At the GGA-PBEsol level, TlNaCl2 in P4/mmm (remark: without LO-TO splitting) shows a highest zone-center phonon of 186 cm-1.
At the r²SCAN level, bcc Ta shows a density of states within about 0.2 eV of the Fermi level of 1.263 states/eV per atom and a mean Fermi velocity of 6.131 10⁵ m/s.
According to GGA-PBE, NaCuMgTe2 in P-4m2 has a hole mass (harmonic mean over directions) of 0.370 m_e.
According to r²SCAN, SnWS3Se in P3m1 has a density of states within about 0.2 eV of the Fermi level of 0.198 states/eV per atom.
At the MACE-MPA-0 (machine-learned potential) level, Pd3Au3Sn2 in P-6m2, No. 187 shows a shear modulus (Hill average) of 18.55 GPa, a Young's modulus (Hill average) of 52.87 GPa, an elastic constant C11 of 144.5 GPa, an elastic constant C12 of 104.3 GPa, an elastic constant C13 of 101.2 GPa and an elastic constant C33 of 150.4 GPa.
At the GFN1-xTB (tight binding) level, ordered Si0.5Ge0.5 in Imm2, No. 44 shows a shear modulus (Hill average) of 38.86 GPa and a Young's modulus (Hill average) of 99.69 GPa.
According to GGA-PBEsol, Ba2SrTi3O9 in P4mm, No. 99 (+2.4% equibiaxial strain in (001), other strain components zero) (remark: doubtful) has an energy relative to the unstrained cell of 16.84 meV/atom.
According to GGA-PBE, In2PAs in P-4m2 (remark: without LO-TO splitting) has a highest zone-center phonon of 277 cm-1.
At the PET-OMat-S (machine-learned potential) level, Si5C4Ge in Imm2 shows a lowest optical phonon at the zone centre (negative if imaginary) of 127.2 cm⁻¹.
According to GGA-PBEsol, olivine LiMnPO4 (remark: not the ground state) has a lattice constant a of 10.39 Å, a lattice constant b of 6.078 Å, a lattice constant c of 4.719 Å, a density of 3.497 g/cm³, a mean distance to the nearest neighbour of 1.708 Å and a shortest distance from O to its first shell of neighbours of 1.534 Å. Measurements on LiMnPO4 (Pnma) find a = 10.456 Å (olivine, powder XRD, on the paper's own axes) and a density of 3.5 g/cm³ (lithiophilite).
According to GGA-PBE, ordered MgSn0.5Si0.5N2 in I-4, No. 82 has a hole mass (harmonic mean over directions) of 1.105 m_e, a shear modulus (Hill average) of 77.12 GPa, a Young's modulus (Hill average) of 196.2 GPa, an elastic constant C11 of 217.6 GPa and an elastic constant C12 of 94.80 GPa.
According to GGA-PBEsol, ZrNb5CN5 in P4mm, No. 99 (-1.6% strain applied along the [001] axis) has a lattice constant a of 3.134 Å, a lattice constant c of 13.07 Å, a density of 8.248 g/cm³, a mean distance to the nearest neighbour of 2.151 Å, a shortest distance from C to its first shell of neighbours of 2.111 Å and a longest distance from C to its first shell of neighbours of 2.216 Å.